Computed values

[PBE+D3(BJ)] trigonal LiGaSSe in No. 156, (0001) in-plane biaxial strain of +2%: lattice parameter along the a axis = 3.939 Å, cell parameter along the c axis = 12.81 Å, ρ_calc = 3.621 g/cm³, avg. NN distance rNN = 2.410 Å, minimum distance from Ga to its nearest neighbors = 2.463 Å, longest Ga–X distance (X = first-shell neighbor) = 2.521 Å
[PBE] tetragonal InNbO4 (indium orthoniobate) in No. 115: hole effective mass (harmonic mean over directions) = 1.581 m0
[LDA] orthorhombic SrTiO3 (strontium titanium trioxide) in No. 38, +1.5% strain applied along the [001] axis: average volume per atom = 12 Å³/atom; vs expt.: unstrained SrTiO3 (Pm-3m): volume = 11.85 Å³/atom (diffraction)
[PET-OMat-S (machine-learned potential)] ScInN2 in P4/mmm: formation enthalpy = -0.8 eV atom⁻¹